DFT results

BrNbP (space group P-6m2), -0.5% biaxial strain in the (0001) plane | DFT (LDA) | electronic DOS in a window of about ±0.4 eV centered on the Fermi energy: 0.678 states/eV per atom
AlGaO3 (space group R3c), -1% biaxial strain in the (0001) plane | DFT-PBE (remark: doubtful) | perpendicular strain ε_⊥ along the (0001) normal: 0.596 %
Ag4Au3In5 (space group Cm) | SevenNet-0 (machine-learned potential) | formation energy per atom: -0.09 eV atom⁻¹
MgO2Sn (space group Imma), Imm2 order | DFT-PBEsol (remark: doubtful: it includes the strain energy of another functional's geometry) | energy difference ΔE with respect to the Imma ordered configuration: 0.002 meV atom⁻¹
hexagonal lanthanum chloride, -1.6% biaxial strain in the (0001) plane | DFT-PBE | atomic volume: 26.8 Å3/atom
alpha-cobalt(II) sulfate | DFT-PBEsol | atomic volume: 10.9 Å3/atom [measured: CoSO4 (Pnma): volume 11.45 Å³/atom (diffraction)]
2H-aluminum phosphide | DFT (LDA) | arithmetic mean of the Voigt and Reuss shear moduli: 45.49 GPa | Young's modulus E in the Hill approximation: 116.8 GPa | stiffness matrix element C11: 157.6 GPa | stiffness matrix element C12: 63.70 GPa | stiffness matrix element C13: 47.82 GPa
ZrSnSe4, sheet, on the lattice of ZrSnS4 | DFT (LDA) | electron work function: 5.71 eV
TaNSe (space group P21/c), +0.8% uniaxial strain along [010] | DFT (r2SCAN) | maximum first-shell Se–neighbour separation r_max: 3.474 angstrom
zinc blende copper(I) bromide, +3% biaxial strain in the (001) plane | GFN1-xTB (tight binding) | frequency of the lowest Γ-point optical mode (negative values denote imaginary frequencies): 156.8 cm-1
1T-Li2MnO2 | DFT-PBEsol | formation energy per atom: -1.62 eV atom⁻¹
Br2ClRb (space group P4/mmm) | DFT-PBEsol | atomic volume: 41.7 Å3/atom
ordered Ga0.5Al0.5N (space group P3m1), P3m1 order with 38% unlike pairs | SevenNet-0+D3(BJ) (machine-learned potential) | energy relative to the P3m1 ordering with 25% unlike pairs: 0.617 meV atom⁻¹
GeNi6Si2 (space group P-6) | DFT (LDA) | atomic volume: 10.6 Å3/atom
Nb2HfSi6 (space group C222) | PET-OMat-S (machine-learned potential) | arithmetic mean of the Voigt and Reuss shear moduli: 115.7 GPa | Young's modulus E in the Hill approximation: 279.9 GPa
Ge2Pt3 (space group Cmcm), +1.2% uniaxial strain along [010] | DFT-PBEsol | atomic volume: 16.0 Å3/atom [measured: unstrained Ge2Pt3 (Pnma): volume 15.83 Å³/atom (diffraction)]